First-principles data

When rhombohedral ordered Ge₀.₆Si₀.₄ [R3̄m] is calculated with GFN1-xTB (tight binding), the volume is 23.4 Å³/atom.

When KAlBiH [P3m1] is calculated with r²SCANh, the volume is 26.3 Å³/atom.

We ran HSE06+D3(BJ) on ReTiMoS6 [P3m1] (remark: doubtful: the cell isn't fully relaxed) and found that its volume is 16.9 Å³/atom.

We ran optB88-vdW on Cs2Cd2SSe2 [C2/m] and found that its volume is 33.7 Å³/atom.

We ran GFN1-xTB (tight binding) on c-BP (-1.2% uniaxial strain along [001]) and found that its volume is 11.9 Å³/atom. Experimentally, unstrained BP (F-43m) has a volume of 11.77 Å³/atom (diffraction).

When tetragonal Sn₃Ge₂C [I4̄m2] (+2% uniaxial strain along [001]) is calculated with PET-OMAD-S (machine-learned potential), the volume is 23.9 Å³/atom.

We ran WC on orthorhombic Pb₂Sn₂SSe₃ [Pmm2] (-1.5% uniaxial strain along [010]) and found that its volume is 26.9 Å³/atom.

When cubic MgAuSb (magnesium gold antimonide) [F4̄3m] is calculated with PET-OMAD-S (machine-learned potential), the volume is 22.4 Å³/atom.

When monoclinic CdZn₃Hg₂S₅Se [Cm] (+2.4% biaxial strain in the (001) plane) is calculated with Stillinger-Weber (force field), the volume is 23.4 Å³/atom.

When tetragonal MgGa₂SnN₄ (magnesium gallium tin nitride) [I4̄2m] is calculated with DFT (r2SCAN), the volume is 12.6 Å³/atom.

When tetragonal CaTa₂O₆ (calcium tantalum oxide) [P4/mmm] is calculated with r²SCAN+rVV10, the volume is 13.3 Å³/atom. When CaTa2O6 (Pnma) is measured, the volume is 12.41 Å³/atom (diffraction).

When orthorhombic Ti₃GeO₈ [Pmmm] is calculated with r²SCAN+D3(BJ), the volume is 10.1 Å³/atom.

We ran PET-OMAD-S (machine-learned potential) on Li3YSb2 [P-3m1] and found that its volume is 20.6 Å³/atom.

When rhombohedral ordered CaGa₀.₅Al₀.₅ [R3m] is calculated with r²SCAN+D3(BJ), the volume is 29.9 Å³/atom.

When tetragonal ZrNi₂As₂ (zirconium nickel arsenide) [I4/mmm] is calculated with DFT-PBEsol, the volume is 14.7 Å³/atom.

We ran DFT (r2SCAN) on tetragonal Y₂PtCu intermetallic [P4/mmm] and found that its volume is 20.9 Å³/atom.

When trigonal Sr₂SnSe₃ (strontium tin selenide) [P3̄m1] is calculated with MACE-MPA-0 (machine-learned potential), the volume is 30.5 Å³/atom.

We ran DFT (r2SCAN) on CdAu2Al [Cm] and found that its volume is 17.9 Å³/atom.

When Cd3SnSe4 [I-42m] (-2% uniaxial strain along [100]) is calculated with DFT (r2SCAN), the volume is 31.0 Å³/atom.

When orthorhombic ordered Mg₀.₅Hg₀.₅S [Pmc2₁] is calculated with DFT (LDA), the volume is 23.2 Å³/atom.

When rhombohedral In₄AlAs₄Sb [R3m] is calculated with DFT (r2SCAN), the volume is 28.6 Å³/atom.

When tetragonal Co₂NiGa₃ intermetallic [P4/mmm] is calculated with SevenNet-0 (machine-learned potential) (remark: doubtful: it relaxed to a cell whose proportions differ from the given one's by over 8%), the volume is 12.1 Å³/atom.

When rhombohedral In₂Ga₂AlSb₅ (indium gallium aluminum antimonide) [R3m] is calculated with DFT-PBEsol, the volume is 31.1 Å³/atom.

We ran MACE-MPA-0 (machine-learned potential) on Hf2ZrN [Cmmm] and found that its volume is 17.7 Å³/atom.

When tetragonal Sr₂AuSb (strontium gold antimonide) [P4/mmm] is calculated with DFT-PBEsol, the volume is 29.2 Å³/atom.

When monoclinic V₄CN₃ [P2/m] is calculated with r²SCAN+SOC, the volume is 8.6 Å³/atom.

When monoclinic Rh₃Ni₂ intermetallic [C2/m] is calculated with PET-OMat-S (machine-learned potential), the volume is 12.8 Å³/atom.

When tetragonal CaGa₃Al intermetallic [I4mm] (at 2 GPa) is calculated with r²SCAN+D3(BJ)+SOC, the volume is 19.2 Å³/atom.

When cubic BaSrMgWO₆ [F4̄3m] (at 7.5 GPa) is calculated with DFT-PBEsol, the volume is 12.2 Å³/atom.

When triclinic As₂OSeS [P1] is calculated with MS1 (remark: doubtful: the cells may differ in a second way, such as a distortion that only some of them made, so their differences needn't come from the stated change), the volume is 24.6 Å³/atom.

We ran HISS+SOC on monoclinic ZnGa₂Se₂S₂ [C2] and found that its volume is 22.2 Å³/atom.

We ran DFT (r2SCAN) on rhombohedral ordered In₀.₂Ga₀.₈Sb [R3m] (at 1.5 GPa) and found that its volume is 29.3 Å³/atom.